First-principles data

PBEsol run on orthorhombic La₃RuSn (Fmmm, orthorhombic), keeping the La₃RuGa lattice finished: theoretical bandgap energy = 0.00 eV
r2SCAN run on trigonal HfV₈Mo₂W (P3m1, trigonal), P = 5 GPa finished: density of states within about 0.4 eV of the Fermi energy = 0.688 states/eV per atom
PET-OMat-S (machine-learned potential) run on trigonal Ge₂Sn₄Se₅Te (P3m1, trigonal), +4.5% [11̄00]/[112̄0] shear strain finished: strain-induced change in total energy = 4.081 meV/atom, tangential stress = 1.049 GPa
PBE0 run on monoclinic As₂Se₃ (C2/m, monoclinic), uniaxially strained by +2% along [010], zero transverse strain finished: theoretical bandgap energy = 1.58 eV [experiment: unstrained As2Se3 (amorphous): optical gap 1.8 eV (approximate)]
HSE06 run on monoclinic Au₄Ag₂Bi₃ (C2/m, monoclinic) finished: E_f = 0.07 eV atom⁻¹
PBEsol run on tetragonal Ba₂SrInO (P4/mmm, tetragonal) finished: bulk elastic modulus = 38 GPa
HSE06 run on hexagonal Ti₄CdSiC₂ (P6̄m2, hexagonal) finished: bulk elastic modulus = 150 GPa
HSE06+D3(BJ) run on CH7N7O4 (Pc), -1% biaxial strain in the (001) plane (remark: doubtful: the cell isn't fully relaxed) finished: theoretical bandgap energy = 4.00 eV
GAM run on SrPbCu4O6 (C2/m), -4.5% uniaxial strain along [100] finished: strain-induced change in total energy = 15.13 meV/atom, longitudinal stress in uniaxial tension (+) or compression (−) = -7.609 GPa
r2SCAN run on orthorhombic MnSO₄ (Cmcm, orthorhombic) finished: hole conductivity effective mass (directional harmonic mean) = 1.290 m₀, maximum spin magnetic moment on a single atom = 4.599 μ_B [experiment: ordered moment 4.8 μB (for Mn, 4.2 K, neutron powder diffraction)]
G0W0+BSE run on rhombohedral MgSc₂SnO₆ (R3, rhombohedral) finished: n_BSE(589 nm) = 2.068
PBEsol run on C4H12Cl2CoN20 (P4nc), at 16 GPa (remark: without LO-TO splitting) finished: highest phonon wavenumber at q = 0 (without LO–TO splitting) = 3455 cm^-1
PET-OMat-S (machine-learned potential) run on hexagonal MgV₂B₆ (P6/mmm, hexagonal) finished: bulk elastic modulus = 214 GPa
MACE-MPA-0 (machine-learned potential) run on monoclinic Sc₃PS₂ (C2/c, monoclinic) finished: cell volume per atom = 18.0 Å^3/atom
optB88-vdW run on Bi4Se7S (Cm) (remark: doubtful: the differences between the cells may be largely numerical noise or rounding) finished: hole conductivity effective mass (directional harmonic mean) = 0.242 m₀
PBEsol run on cubic Sr₂HfFeO₆ (Fm3̄m, cubic) finished: E_f = -2.78 eV atom⁻¹